DFT results

We ran WC on Ca2ZnNAs in P21/m (remark: doubtful) and found that its electron effective mass m* is 0.70 m0. We ran r2SCAN on a (11-20)-oriented surface of trigonal CrMgF6 in No. 149 (thickness t = 12.0 Å) and found that its net magnetic moment μ is 0.2 μ_B/atom. When the (110) surface of C49 TiSi2 in Cmcm (10.2 Å film) is calculated with r2SCAN, the vacuum work function is 3.3 eV. Measurements on TiSi2 (Fddd) find a work function of 4.53 eV (photoemission in ultrahigh vacuum). When a Pb_Ge center in rhombohedral CaB2GeO6 in No. 148 (1 out of 4) is calculated with r2SCAN, the substitution energy E_sub is 3.1 eV. When orthorhombic TiCrAgS4 in No. 24 is calculated with PBEsol+DMFT, the max. long-lived d moment (PM state) is 3.063 μB and the largest instantaneous d-shell magnetic moment is 3.288 μB. When cubic InNb4Te4Se4 in No. 216 is calculated with r2SCAN, the average DOS within approximately ±0.4 eV of the Fermi level is 0.623 states/eV per atom. We ran B3PW91 on trigonal Sn3TiS6Se2 in No. 164 and found that its computed largest energy gap near the Fermi level is 1.542 eV and its computed energy separation between the highest filled and lowest empty states is 1.542 eV. We ran PBEsol on Cs4MgP2 in R-3m and found that its G_VRH is 5.53 GPa, its Young's modulus (Voigt–Reuss–Hill average) is 14.54 GPa, its elastic stiffness constant C11 is 22.34 GPa, its elastic stiffness constant C12 is 8.90 GPa, its elastic stiffness constant C13 is 6.43 GPa and its elastic stiffness constant C33 is 30.27 GPa. We ran PBEsol on a (101)-oriented surface of tetragonal NiMg5 in No. 123 (thickness t = 9.0 Å) and found that its vacuum work function is 3.4 eV. We ran PBEsol on a neutral V_Ir center (4-fold site) in orthorhombic Ir3Cr2B5 in No. 44 (50-atom supercell) and found that its average DOS within approximately ±0.4 eV of the Fermi level is 0.517 states/eV per atom. We ran HSE06 on tetragonal Ag3Pt2 in No. 84 (remark: doubtful: it includes the strain energy of another functional's geometry) and found that its formation energy per atom is 0.0 eV per atom. We ran r2SCAN+rVV10 on Y6FeIn2 in P-62m and found that its average DOS within approximately ±0.4 eV of the Fermi level is 0.815 states/eV per atom, its spin polarization around the Fermi energy is 25.47 % and its maximum atom-resolved spin moment is 2.656 μB. When the (110) surface of Sc5ZrIn4 in P4/mmm (7.0 Å film) is calculated with vdW-DF3-opt1, the average DOS within approximately ±0.2 eV of the Fermi level is 1.173 states/eV per atom. When beta-TeO3 is calculated with r2SCAN, the formation energy per atom is -0.9 eV per atom. When it is measured, the formation enthalpy is -348 kJ/mol (298 K). When a neutral H_i center in hexagonal Ti2PBi in No. 194 (32-atom supercell) is calculated with LDA, the average DOS within approximately ±0.4 eV of the Fermi level is 0.509 states/eV per atom. We ran r2SCAN+D3(BJ) on a Br_O center (site 1 of 2) in monoclinic Sn3O4 in No. 14 (1 out of 16) and found that its unit-cell edge length a is 8.138 angstrom, its lattice constant b is 4.989 angstrom, its unit-cell parameter c is 5.894 angstrom, its mean dopant–neighbour distance over the 3 closest atoms is 2.703 angstrom and its volume change per atom is 4.715 %. We ran HSE06 on tetragonal Ag5F4Br in No. 87 and found that its formation energy per atom is -1.0 eV per atom. When monoclinic NbTaTi2Se8 in No. 8 is calculated with HSE06, the computed band-gap energy is 0.0 eV. We ran PET-OMAD-S (machine-learned potential) on a (010)-oriented surface of orthorhombic Mo2V in No. 63 (thickness t = 13.0 Å) and found that its surface energy σ is 3.0 J m⁻². When a Na_Sr center in monoclinic VSr2PO7 in No. 8 (1 out of 6) is calculated with r2SCAN, the substitution energy E_sub is 5.5 eV. When a neutral V_Pd center in tetragonal Zn2PdZr3 in No. 123 (24-atom supercell) is calculated with r2SCAN, the average DOS within approximately ±0.4 eV of the Fermi level is 0.772 states/eV per atom. We ran r2SCAN on a Co_Ag center in rhombohedral AgNCO in No. 148 (1 out of 6) (remark: doubtful: the cell isn't fully relaxed) and found that its substitution energy E_sub is 0.2 eV. We ran rVV10 on a 2D sheet of monoclinic Zr4HfSe10 in No. 12 (thickness 1 layer) and found that its ionization potential is 5.7 eV. When a neutral Al vacancy (next to 6 Al and 6 Ti) in Ti4Al5 in I4/mmm (27-atom cell, Al-rich) is calculated with HSE06 (remark: doubtful: it includes the strain energy of another functional's geometry), the defect formation energy is 2.2 eV. When a 2D sheet of hexagonal MnS2 in No. 186 (4 monolayers) is calculated with r2SCAN+rVV10 (remark: doubtful), the ionization potential is 6.0 eV. When a P_Si center (site 1 of 4) in trigonal PbSi2C3 in No. 156 (1 out of 12) is calculated with PBEsol+D3(BJ), the computed energy separation between the highest filled and lowest empty states is 0.000 eV. We ran r2SCAN on a Pd_Ru center in rutile-type RuO2 (1 out of 8) and found that its substitution energy E_sub is 1.8 eV. We ran optB86b-vdW on a Pd_Ge center in orthorhombic CuGeO3 (x_Pd = 25%) (remark: not the ground state) and found that its total magnetic moment per cell is 0.090 μB and its maximum atom-resolved spin moment is 0.369 μB. We ran v2-sregTM on a (100)-oriented surface of monoclinic Cu2Pd6Ge in No. 12 (thickness t = 8.0 Å) (remark: doubtful) and found that its average DOS within approximately ±0.2 eV of the Fermi level is 0.632 states/eV per atom. When a Cd_Ga center in tetragonal GaZn2CaSi in No. 119 (1 out of 5) is calculated with r2SCAN, the average DOS within approximately ±0.4 eV of the Fermi level is 0.249 states/eV per atom. We ran optB88-vdW on a (110)-oriented surface of cubic Zn2IrTi in No. 216 (thickness t = 10.8 Å) (remark: doubtful: the cell's symmetry or starting geometry may have kept it from a lower structure) and found that its vacuum work function is 4.6 eV. When a Ru_Ti center in Heusler AlCu2Ti (1 out of 8) is calculated with PET-OMat-S (machine-learned potential), the substitution energy E_sub is 1.4 eV.